DFT results

thorianite (ThO2) by r²SCANh → volume 14.6 Å³/atom; vs measured: volume = 14.57 Å³/atom (diffraction)
A15 Cr3Ga by rVV10 → volume 12.3 Å³/atom; vs measured: volume = 12.58 Å³/atom (diffraction)
RbH2PO4 (space group I-42d) by rVV10 → volume 13.0 Å³/atom; vs measured: RbH2PO4 (Fdd2): volume = 13.04 Å³/atom (diffraction)
rutile ZnF2 (space group P42/mnm) by HSEsol → volume 11.3 Å³/atom; vs measured: volume = 11.56 Å³/atom (diffraction)
triclinic Ag2Mo2O7 by BLYP (remark: it relaxed far from the starting structure) → volume 15.8 Å³/atom; vs measured: volume = 13.37 Å³/atom (diffraction)
Na3WO4Cl (space group P4/nmm) by r²SCAN0 → volume 16.2 Å³/atom; vs measured: volume = 16.83 Å³/atom (293 K, diffraction)
rock-salt BaTe (space group Fm-3m) by rVV10 → volume 44.0 Å³/atom; vs measured: volume = 42.62 Å³/atom (diffraction)
Gd(NO3)(OH)2 (space group P21) by revPBE+D3 → volume 10.2 Å³/atom; vs measured: volume = 10.11 Å³/atom (296 K, diffraction)
SrCu2O2 (space group I41/amd) by DFT (r2SCAN) → volume 14.6 Å³/atom
CsTmCdTe3 (space group Cmcm) by r²SCAN+D4 → volume 37.0 Å³/atom; vs measured: volume = 36.54 Å³/atom (293 K, diffraction)
hcp Os by HSEsol → volume 13.6 Å³/atom; vs measured: volume = 13.98 Å³/atom (diffraction)
LiSrAlF6 (space group P-31c) by AM05 → volume 13.0 Å³/atom
B2 ScAl (space group Pm-3m) by BLYP → volume 19.9 Å³/atom
ErCl3 (space group C2/m) by revPBE+D3 → volume 28.9 Å³/atom
Fe3Si (space group Fm-3m) by revPBE+D3 → volume 10.6 Å³/atom; vs measured: volume = 11.24 Å³/atom (diffraction)
beta-UO3 (space group P21) by LAK → volume 15.8 Å³/atom; vs measured: UO3 (Pm-3m): volume = 18.06 Å³/atom (diffraction)
pyrite-type NiSe2 (space group Pa-3) by revTPSS → volume 16.7 Å³/atom; vs measured: volume = 17.65 Å³/atom (diffraction)
hexagonal YMnO3 (space group P63cm) by LAK → volume 12.7 Å³/atom; vs measured: volume = 12.41 Å³/atom (293 K, diffraction)
AgPd(IO3)3 (space group P-1) by hybrid DFT (HSE06) (remark: it relaxed far from the starting structure) → volume 16.9 Å³/atom; vs measured: volume = 15.61 Å³/atom (173 K, diffraction)
B1 BaS, using the r2SCAN-rVV10 relaxed structure by AFQMC (remark: in a supercell of 8 atoms, carried to the infinite crystal by the RPA) → volume 32.5 Å³/atom; vs measured: volume = 32.58 Å³/atom (diffraction)
α-Mg3Bi2 (space group P-3m1) by BLYP → volume 30.0 Å³/atom
tetragonal TlSe (space group I4/mcm) by rev-vdW-DF2 → volume 28.7 Å³/atom; vs measured: volume = 28.02 Å³/atom (diffraction)
CsCl-type CsAu (space group Pm-3m) by revTPSS → volume 38.0 Å³/atom; vs measured: volume = 38.71 Å³/atom (diffraction)
SeCl4 (space group C2/c) by rVV10 → volume 26.4 Å³/atom; vs measured: volume = 27.18 Å³/atom (diffraction)